TaO2 in Fm-3m
functional: MS2
electronic DOS in a window of about ±0.2 eV centered on the Fermi energy: 1.444 states/eV per atom
mean Fermi velocity ⟨v_F⟩: 1.808 10⁵ m/s

Ag3 Mn2 in #139
functional: PBEsol
remark: not the ground state
volume per atom: 16 Å³ per atom

Ga5As2Sb3 in I-4m2, +0.8% uniaxial strain along [110]
functional: HSE06
calculated minimum direct energy gap: 0.727 eV
strain energy per atom: 0.350 meV/atom
axial stress under uniaxial loading (tensile positive): 0.594 GPa

Ag1 S3 Sn1 Tl1 in #63
functional: r2SCAN
median optical transition energy E_med: 3.620 eV

Al3 Ga2 In1 N6 in #156, -1.5% isotropic strain within the (0001) plane
functional: PBEsol
remark: without LO-TO splitting
highest optical phonon frequency at Γ: 840 cm-1

ordered Si0.5Ge0.5O2 in #82, shear strain of +5.4% between the [100] and [001] directions
functional: rigid-ion Morse (force field)
remark: doubtful
strain energy per atom: 10.72 meV/atom
shear stress τ: 3.273 GPa

B2 IrAl in Pm-3m, +1.5% biaxial strain in the (111) plane
functional: optB88-vdW
remark: doubtful
electronic DOS in a window of about ±0.2 eV centered on the Fermi energy: 0.416 states/eV per atom
mean Fermi velocity ⟨v_F⟩: 3.587 10⁵ m/s

Ir1 S2 in #136
functional: PBEsol
electronic DOS in a window of about ±0.2 eV centered on the Fermi energy: 0.916 states/eV per atom

HfTi2Te6 in P-31m
functional: r²SCAN+D3(BJ)
remark: doubtful: the average over energy may be far from the value at the Fermi level itself, and can even change the other way
electronic DOS in a window of about ±0.2 eV centered on the Fermi energy: 0.394 states/eV per atom

Mg4Ag2Au4InPb in P2/m
functional: HSE06
formation energy per atom: -0.4 eV/atom

ordered LiAlSe0.5Te1.5 in #5
functional: r2SCAN
formation energy per atom: -1.0 eV/atom

C1 Ga1 V2 in #166
functional: PBEsol
formation energy per atom: -0.5 eV/atom

As2 Bi4 S3 in #164
functional: LDA
volume per atom: 25 Å³ per atom

Ir7Al in I4/mmm
functional: r2SCAN
electronic DOS in a window of about ±0.2 eV centered on the Fermi energy: 0.739 states/eV per atom

Mn1 Se4 Sn1 in #10, ↑↑↓↓ spin order
functional: rVV10
mean NN distance: 2.570 angstrom

Ti7Mo6 in R-3m
functional: PBEsol
formation energy per atom: 0.0 eV/atom

ordered Mo0.5W0.5S1.75Te0.25 in #156, +1.6% [11-20] uniaxial strain, lateral dimensions fixed
functional: r2SCAN
calculated minimum direct energy gap: 1.073 eV

SiCl3 in R-3
functional: HLE17
m_e*: 2.21 mₑ

F5 H2 N1 Te1 in #4, at 1.5 GPa
functional: QSGW
calculated minimum direct energy gap: 7.652 eV

beta-Cr2N in #162
functional: rMS-RPBEl
volume per atom: 10 Å³ per atom
lab value: volume 9.97 Å³/atom (diffraction)

Ca3Al2In4 in C2/m
functional: SG4
electronic DOS in a window of about ±0.2 eV centered on the Fermi energy: 0.451 states/eV per atom

ZrSn4S7Se3 in P3m1
functional: HSE06
calculated VBM–CBM gap: 1.3 eV

Hg1 Li2 Se4 Si1 in #121
functional: r²SCAN0
calculated minimum direct energy gap: 3.247 eV

Co2VGeSi2 in P4/mmm
functional: PBEsol
ρ_calc: 7.058 g cm⁻³
mean NN distance: 2.413 angstrom
lattice parameter a: 2.697 angstrom
lattice constant c: 9.628 angstrom
average V-site bond length (8 nearest neighbors): 2.602 angstrom